Comparing methods with experiment: longitudinal speed of sound

anorthite (CaAl2Si2O8) (P-1). Calculations give 7.32 km/s with r2SCAN. Measurements give 7.05 km/s (Ca-feldspar).

LiH (Fm-3m). Calculations give 10.96 km/s with LDA, 10.78 km/s with PBEsol and 10.8 km/s with r2SCAN. Measurements give 10.15 km/s (polycrystal, 298 K, 7Li isotope, Voigt average of single-crystal constants, ultrasound) and 10.67 km/s (polycrystal, 298 K, 6Li isotope, ultrasound).

zircon-type LuPO4. Calculations give 6.231 km/s with PBEsol, 6.432 km/s with r2SCAN and 5.705 km/s with PET-OMAD-S (machine-learned potential). In the lab it is 6.396 km/s (single crystal, Hill average of earlier measured single-crystal elastic constants) and 6.4 km/s (as a Hill average, from the elastic constants).

LaFe4Sb12 (Im-3). Calculations give 4.58 km/s with PBE, 4.73 km/s with PBEsol and 4.79 km/s with LDA. In the lab it is 4.6 km/s (skutterudite, 298 K, 99% dense).

stishovite (SiO2) (P42/mnm). Calculations give 11.67 km/s with PBEsol, 11.98 km/s with r2SCAN and 11.42 km/s with PBE. In the lab it is 11.92 km/s (stishovite, 300 K).

B1 NaBr. Calculations give 3.401 km/s with PBEsol, 3.53 km/s with r2SCAN and 3.595 km/s with LDA. Measurements give 3.33 km/s (rock salt, 300 K, Hill average of single-crystal elastic constants, ultrasonic pulse).

hexagonal GaN. Calculations give 7.245 km/s with PBE, 7.56 km/s with r2SCAN and 7.582 km/s with HSE06. Measurements give 8 km/s (wurtzite).

alpha-Ti3AlC2. Calculations give 8.96 km/s with PBEsol, 9.09 km/s with r2SCAN and 8.82 km/s with PBE. In the lab it is 8880 m/s, or 8.88 km/s (312 MAX phase).